DFT results

AgCNS (space group C2/c, monoclinic); DFT-PBEsol (remark: doubtful: it relaxed to a cell whose proportions differ from the given one's by over 8%); mean atomic volume 17 Å^3/atom [experimental value: volume 17.71 Å³/atom (diffraction)]
wurtzite CdS (space group P63mc); PET-OMat-S (machine-learned potential); mean atomic volume 26 Å^3/atom [experimental value: volume 25.12 Å³/atom (diffraction)]
Ba2CN2H2 (space group P-3m1, trigonal); DFT-PBEsol; mean atomic volume 20 Å^3/atom
rocksalt UAs; DFT (LDA); mean atomic volume 22 Å^3/atom [experimental value: volume 23.96 Å³/atom (diffraction)]
C12H16CdN2S8 (space group C2/m, monoclinic), (010) in-plane biaxial strain of -0.8%; r²SCAN+rVV10; mean atomic volume 13 Å^3/atom
hexagonal SrNiO3 (space group P63/mmc, hexagonal), pressure: 6 GPa; rev-vdW-DF2; mean atomic volume 11 Å^3/atom
MoN (space group P63/mmc); MS2; mean atomic volume 10 Å^3/atom [experimental value: MoN (P63mc): volume 10.01 Å³/atom (diffraction)]
pyrite-type PbO2, under uniaxial strain of +2% in the [111] direction; DFT-PBEsol; mean atomic volume 13 Å^3/atom [experimental value: unstrained PbO2 (P42/mnm): volume 13.88 Å³/atom (diffraction)]